DFT results

compound & symmetry & case & measured & functional & remark & highest zone-center phonon [cm⁻¹] \\
\hline
cubic O6Pb2SnZr & Fm-3m, cubic & - & - & MACE-MPA-0 (machine-learned potential) & without LO-TO splitting & 757 \\
trigonal Mg2O3Zn & P-3m1, trigonal & uniaxial [0001] strain of +1.6% & - & DFT-PBEsol & without LO-TO splitting & 605 \\
orthorhombic O4SiTi & Cmmm, orthorhombic & - & - & SevenNet-l3i5 (machine-learned potential) & without LO-TO splitting & 794 \\
monoclinic Ag3NbO4 & C2/c, monoclinic & - & - & MACE-MPA-0 (machine-learned potential) & without LO-TO splitting & 684 \\
AlWMo & I4mm & - & - & PET-OMat-S (machine-learned potential) & without LO-TO splitting & 327 \\
A7 Sb & - & +2.4% (0001) biaxial strain & unstrained Sb (rhombohedral beta-phase (grey arsenic type), R-3m): highest zone-centre phonon 149.2 cm⁻¹ (Raman spectroscopy) & PBE+D3 & without LO-TO splitting & 137 \\
C & - & nanosheet, uniaxial ΔL/L_0 = +1% along the in-plane direction orthogonal to a shortest lattice vector & - & GFN1-xTB (tight binding) & doubtful: the k-mesh, or the interpolation on it, may be too coarse; without LO-TO splitting & 1506 \\
rhombohedral ClInLiP & R3m, rhombohedral & at 2 GPa & - & PBE+D3(BJ) & without LO-TO splitting & 316 \\
rhombohedral AlBi2FeO6 & R3, rhombohedral & - & - & SevenNet-0 (machine-learned potential) & not the ground state; without LO-TO splitting & 601 \\
rhombohedral Li2O6SbV & R-3, rhombohedral & at the lattice parameters of Li2SbNbO6 & - & PET-MAD-S 1.6 (machine-learned potential) & without LO-TO splitting & 771 \\
trigonal C2SiTi & P3m1, trigonal & - & - & MACE-MPA-0 (machine-learned potential) & without LO-TO splitting & 700 \\
CdHfMoO6 & P312 & - & - & PET-MAD-S 1.6 (machine-learned potential) & without LO-TO splitting & 754 \\